{"compound": "mitrofanovite Pt3Te4", "space_group": "R-3m", "method": "r²SCAN+D4", "shear modulus [GPa]": 34, "Young's modulus of elasticity [GPa]": 86}
{"compound": "magnesite (magnesium carbonate)", "space_group": "R-3c", "method": "r²SCAN+rVV10", "shear modulus [GPa]": 74, "Young's modulus of elasticity [GPa]": 185, "measured": "shear modulus 68 GPa (Voigt-Reuss-Hill average of ultrasonic constants), Young's modulus 169.7 GPa (magnesite)"}
{"compound": "rhombohedral HfTaC2", "space_group": "R-3m", "method": "DFT-r2SCAN", "shear modulus [GPa]": 220, "Young's modulus of elasticity [GPa]": 529, "measured": "HfTaC2 (alloy, Fm-3m): Young's modulus 549 GPa (95.7% dense)"}
{"compound": "rhombohedral BiIn4Te3", "space_group": "R-3m", "method": "r²SCAN+rVV10", "shear modulus [GPa]": 21, "Young's modulus of elasticity [GPa]": 55}
{"compound": "triclinic Na4NiO4", "space_group": "P-1", "method": "r²SCAN+U", "shear modulus [GPa]": 27, "Young's modulus of elasticity [GPa]": 71}
{"compound": "Cd2SiS4", "space_group": "I-42m", "method": "r²SCAN+rVV10", "shear modulus [GPa]": 15, "Young's modulus of elasticity [GPa]": 39}
{"compound": "monoclinic CaFe3Si4O12", "space_group": "P2_1", "method": "r²SCAN+U", "shear modulus [GPa]": 54, "Young's modulus of elasticity [GPa]": 139}
{"compound": "rhombohedral Zr2Nb2C3", "space_group": "R-3m", "method": "DFT-r2SCAN", "shear modulus [GPa]": 142, "Young's modulus of elasticity [GPa]": 352}
{"compound": "Cs2NaBiBr6", "space_group": "Fm-3m", "method": "r²SCAN+rVV10", "shear modulus [GPa]": 11, "Young's modulus of elasticity [GPa]": 28}
{"compound": "filled β-Mn-type Mo3Pt2N", "method": "DFT-r2SCAN", "shear modulus [GPa]": 141, "Young's modulus of elasticity [GPa]": 369}
{"compound": "monoclinic Fe2Pd5", "space_group": "C2/c", "method": "DFT-r2SCAN", "shear modulus [GPa]": 50, "Young's modulus of elasticity [GPa]": 138}
{"compound": "AgBiP2S6", "space_group": "P-1", "method": "r²SCAN+rVV10", "shear modulus [GPa]": 18, "Young's modulus of elasticity [GPa]": 44}
{"compound": "orthorhombic Sr4V4O11", "space_group": "Cmmm", "method": "DFT-r2SCAN", "shear modulus [GPa]": 91, "Young's modulus of elasticity [GPa]": 229}
{"compound": "GdAuTe2", "space_group": "P-421m", "method": "r²SCAN+rVV10", "shear modulus [GPa]": 24, "Young's modulus of elasticity [GPa]": 61}
{"compound": "orthorhombic gallium vanadate", "space_group": "Cmcm", "method": "r²SCAN+U", "shear modulus [GPa]": 63, "Young's modulus of elasticity [GPa]": 160}
{"compound": "rhombohedral Sc2In2S", "space_group": "R-3m", "method": "DFT-r2SCAN", "shear modulus [GPa]": 27, "Young's modulus of elasticity [GPa]": 71}
{"compound": "Na4CoO3", "space_group": "Cc", "method": "r²SCAN+U", "shear modulus [GPa]": 22, "Young's modulus of elasticity [GPa]": 58}
{"compound": "tetragonal Cu2GaBS4", "space_group": "I-4", "method": "r²SCAN+rVV10", "shear modulus [GPa]": 50, "Young's modulus of elasticity [GPa]": 130}
{"compound": "wurtzite mercury selenide", "method": "DFT-r2SCAN", "shear modulus [GPa]": 13, "Young's modulus of elasticity [GPa]": 37, "measured": "HgSe (F-43m): shear modulus 14.8 GPa (isotropic average of measured elastic constants)"}
{"compound": "cubic Tb3GaC", "space_group": "Pm-3m", "method": "DFT-r2SCAN", "shear modulus [GPa]": 66.6, "Young's modulus of elasticity [GPa]": 157}
{"compound": "YAu2Si2", "space_group": "I4/mmm", "method": "DFT-r2SCAN", "shear modulus [GPa]": 49, "Young's modulus of elasticity [GPa]": 130}
{"compound": "Fe3InGe2", "space_group": "P6/mmm", "method": "DFT-r2SCAN", "shear modulus [GPa]": 68, "Young's modulus of elasticity [GPa]": 170}
{"compound": "Cd3ZnSe4", "space_group": "P-43m", "method": "r²SCAN+rVV10", "shear modulus [GPa]": 17, "Young's modulus of elasticity [GPa]": 47}
{"compound": "alpha-zirconium monosilicide", "method": "DFT-r2SCAN", "shear modulus [GPa]": 99, "Young's modulus of elasticity [GPa]": 243}